Within N12, indium phosphate (space group C222_1, no. 20) (remark: doubtful: it relaxed to a cell whose proportions differ from the given one's by over 8%) is found to have a theoretical lowest direct bandgap of 3.776 eV.
Within HSE, CaCdZnS3 (space group Cm, no. 8) is found to have a theoretical lowest direct bandgap of 3.003 eV.
copper aluminum ditelluride (space group I-42d, no. 122) (-2.4% equibiaxial strain in (001)) was studied in TASK, where its theoretical lowest direct bandgap equals 2.497 eV. In the lab, unstrained CuAlTe2 (I-42d) shows a band gap of 2.06 eV.
Be2CdZn3Te6 (space group P3m1, no. 156) (+4.5% [1-100]/[11-20] shear strain) was studied in GGA-PBEsol, where its theoretical lowest direct bandgap equals 1.165 eV.
Within HSE, LiZn2InSe4 (space group I-42m, no. 121) is found to have a theoretical lowest direct bandgap of 2.433 eV.
Within GW (G0W0 from r2SCAN), MgZn3S4 (space group P-43m, no. 215) (-4.5% equibiaxial strain in (001), other strain components zero) is found to have a theoretical lowest direct bandgap of 4.265 eV. Experimentally, Zn0.75Mg0.25S (alloy, P63mc) has a band gap of 3.95 eV (film, 300 K, optical transmission).
Within SCAN, half-Heusler ScPdSb (space group F-43m) (+1.5% biaxial strain in the (001) plane) is found to have a theoretical lowest direct bandgap of 1.118 eV.
GeSiC2 (space group R3m, no. 160) was studied in DD-RSH-CAM, where its theoretical lowest direct bandgap equals 3.778 eV.
Within MS-PBEl, Mg3BN3 (space group P4/mmm) (at 4 GPa) is found to have a theoretical lowest direct bandgap of 0.674 eV.
Within PBE0, CsAcSeTe (space group R3m) is found to have a theoretical lowest direct bandgap of 3.735 eV.
BaCaBiTaO6 (space group Cm, no. 8) was studied in GW (G0W0 from HSE06), where its theoretical lowest direct bandgap equals 4.256 eV.
Within HISS, SbTeS2 (space group P1) (on the lattice of AsTeS2) is found to have a theoretical lowest direct bandgap of 1.244 eV.
MgHgO2 (space group C2/c, no. 15) was studied in HSE, where its theoretical lowest direct bandgap equals 3.664 eV.
Pb3Sn2Se2Te3 (space group R3m, no. 160) was studied in DD-r2SCANH, where its theoretical lowest direct bandgap equals 0.606 eV.
GaAlAsSb (space group Pmc2_1, no. 26) was studied in r²SCAN, where its theoretical lowest direct bandgap equals 0.542 eV.
Within r2SCAN+D3(BJ), Mg2GaPN4 (space group Pmn21) (-0.8% biaxial strain in the (001) plane) is found to have a theoretical lowest direct bandgap of 3.316 eV.